Calculated properties

[PBE] TiSiN2O (P21): ε∞ (isotropic average) = 4.806, polarization-averaged long-wavelength refractive index = 2.192
[r2SCAN] CdAlGaSe4 (I-4): ε∞ (isotropic average) = 6.084, polarization-averaged long-wavelength refractive index = 2.466, Δn (ne − no) = -0.016
[PBE] Zr2As3PS12 (Pm) (remark: doubtful): ε∞ (isotropic average) = 7.031, polarization-averaged long-wavelength refractive index = 2.652
[PBEsol] ilmenite LiNbO3: ε∞ (isotropic average) = 4.504, polarization-averaged long-wavelength refractive index = 2.122, Δn (ne − no) = -0.420 [experiment: LiNbO3 (R3c): electronic permittivity = 4.5 (single crystal, at 1060 nm, square of refractive index at 1.06 um), refractive index = 2.25 (approximate), size of the birefringence = 0.09 (single crystal, at 589 nm)]
[PBEsol] Mg6AsP2Br3 (R32) (remark: doubtful): ε∞ (isotropic average) = 6.285, polarization-averaged long-wavelength refractive index = 2.507
[PBEsol] ordered Zr0.25Ti0.75O2 (I-42m): ε∞ (isotropic average) = 7.179, polarization-averaged long-wavelength refractive index = 2.679, Δn (ne − no) = -0.346
[PBE] CaF2 (P42/mnm): ε∞ (isotropic average) = 2.076, polarization-averaged long-wavelength refractive index = 1.441, Δn (ne − no) = 0.035 [experiment: CaF2 (Fm-3m): size of the birefringence = 0.0025 (evaporated film, from columnar microstructure, optic axis normal to film); CaF2 (fluorite, Fm-3m): electronic permittivity = 2.05 (300 K, FT-IR reflectivity and transmittance with Lorentz fit); CaF2 (fluorspar, Fm-3m): refractive index = 1.434 (at 589 nm)]
[PBEsol] InGaAlP3 (P3m1) (remark: doubtful): ε∞ (isotropic average) = 10.05
[PBE+D3(BJ)] NbSe2Br2 (C2/m) (remark: doubtful): ε∞ (isotropic average) = 7.398, polarization-averaged long-wavelength refractive index = 2.720
[PBE] Al4SbAs3 (P-43m) (remark: doubtful: the k-mesh, or the interpolation on it, may be too coarse): ε∞ (isotropic average) = 10.66
[LDA] ordered MgSi0.5Ge0.5O3 (R3): ε∞ (isotropic average) = 3.353, polarization-averaged long-wavelength refractive index = 1.831, Δn (ne − no) = -0.075
[PBE] Hf3ZrO8 (I-42m): ε∞ (isotropic average) = 5.140
[PBEsol] CsRbPtCl6 (F-43m): ε∞ (isotropic average) = 3.022, polarization-averaged long-wavelength refractive index = 1.738, Δn (ne − no) = 0.000
[PBEsol] ScIn3O6 (R3): ε∞ (isotropic average) = 4.832, polarization-averaged long-wavelength refractive index = 2.198, Δn (ne − no) = -0.069
[PBEsol] fergusonite YNbO4 (C2/c): ε∞ (isotropic average) = 4.923, polarization-averaged long-wavelength refractive index = 2.219
[PBEsol] ordered Mg0.5Zn0.5Se (P3m1): ε∞ (isotropic average) = 5.981, polarization-averaged long-wavelength refractive index = 2.446